DFT results

[PBEsol] CoRh [Pmmn]: average volume per atom = 12.2 A^3/atom
[r2SCAN] Y3AlO6 [Cmc21]: average volume per atom = 13.0 A^3/atom
[r2SCAN] CaYIr4B4 [F222]: average volume per atom = 14.6 A^3/atom
[PBE] Cu4TiSe4 [P-42m]: average volume per atom = 21.1 A^3/atom
[r2SCAN+U] Li2V2O5(SO4) [Fmm2], no spin: average volume per atom = 13.0 A^3/atom
[r2SCAN+U+rVV10] Rb2NiFeCl6 [P4/mmm]: average volume per atom = 23.4 A^3/atom
[r2SCAN] KLaHf2S6 [Cm]: average volume per atom = 30.1 A^3/atom
[r2SCAN] δ-V2O5 [C2/c]: average volume per atom = 10.9 A^3/atom; vs experiment: V2O5 (Pmmn): volume 12.80 Å³/atom (292 K, diffraction)